- ordered ZnS$_{0.5}$Te$_{0.5}$ (P3m1), +3% [11$\bar{2}$0] uniaxial strain, lateral dimensions fixed: DFT (r2SCAN) theoretical smallest direct gap 0.792 eV
- GeSe$_2$O$_6$ (P2$_1$/c), (100) in-plane biaxial strain of -0.5%: PBEsol0 theoretical smallest direct gap 6.570 eV; vs experiment: unstrained GeSe2O6 (P21/c): band gap 5.27 eV (powder, optical diffuse reflectance)
- BeO (P4$_2$/mnm), (110) in-plane biaxial strain of +3%: r²SCAN0 theoretical smallest direct gap 9.822 eV; vs experiment: unstrained BeO (P63mc): band gap 10.5 eV (300 K, average over anisotropy)
- MgSe (P4$_2$/mnm): hybrid DFT (HSE06) theoretical smallest direct gap 3.605 eV; vs experiment: MgSe (zinc blende, F-43m): band gap 4.05 eV (300 K)
- InAl3N4 (Pm): WC theoretical smallest direct gap 2.173 eV
- Zn$_3$BeTe$_4$ (P$\bar{4}$m2), (100) in-plane biaxial strain of +2.4%: DD-RSH-CAM+SOC theoretical smallest direct gap 2.388 eV
- MoCaO$_4$ (P2/c): DFT (r2SCAN) theoretical smallest direct gap 3.323 eV; vs experiment: MoCaO4 (I41/a): band gap 3.87 eV (powder, optical band gap)
- ordered LiIn$_{0.5}$Ga$_{0.5}$Se$_2$ (I$\bar{4}$), under 1.5 GPa pressure: B3LYP theoretical smallest direct gap 3.089 eV
- KRb2TeH (No. 123), +3% uniaxial deformation along [100]: DFT (PBEsol) theoretical smallest direct gap 2.494 eV
- Cd$_5$Mg$_2$Te$_7$ (R3m): HISS theoretical smallest direct gap 2.169 eV
- Ba2NH (P-3m1): hybrid DFT (HSE06) theoretical smallest direct gap 2.377 eV
- Ba$_2$H$_3$Br (P$\bar{3}$m1), under +3% shear between [11$\bar{2}$0] and [1$\bar{1}$00]: GW (G0W0 from PBE) theoretical smallest direct gap 3.865 eV